crystal; symmetry; system; method; remark; calculated minimum direct band gap [eV]; measured
GaIn₃P₃As; Amm2; -; DFT-PBEsol; -; 0.394; -
SrRa₃S₄; Cmmm; -; DFT-HSE06; -; 3.228; -
Al₂GaN₃; I4̄m2; under uniaxial strain of +0.8% in the [100] direction; GLLB-SC; -; 5.028; Al2GaN3 (alloy, P63mc): band gap = 4.87 eV (film, optical transmittance and reflectance)
Be₄RbAs₃; P4/mmm; -; DFT-r2SCAN; -; 1.201; -
B-divanadium pentoxide; -; +3% [001]/[010] shear strain; DFT-HSE06; -; 2.839; unstrained V2O5 (Pmmn): smallest direct gap = 2.3 eV (powder, diffuse reflectance)
Sn₃BaTe₄; Cmmm; at the lattice parameters of BaPb₃Te₄; DFT-HSE06; -; 0.836; -
Li₂SrGeS₂Se₂; C2; (001) biaxial strain, ε = -2%; rev-vdW-DF2; -; 1.623; -
MgHgTe2; P-4m2; +0.5% biaxial strain in the (001) plane; vdW-DF3-opt1; -; 0.543; -
spinel ZnGa2O4; Fd-3m; -1.5% uniaxial strain along [111]; LC-ωPBE; -; 10.09; -
PSeCl; P3m1; on the lattice of AsSeCl; HSE03; -; 1.499; -
GaLuF₆; R3̄; -; DD-RSH-CAM; -; 13.70; -
CdPb₃Te₄; P4/mmm; -; DFT-HSE06; doubtful: the gap is so narrow that the bands may be crossed or inverted; 1.128; -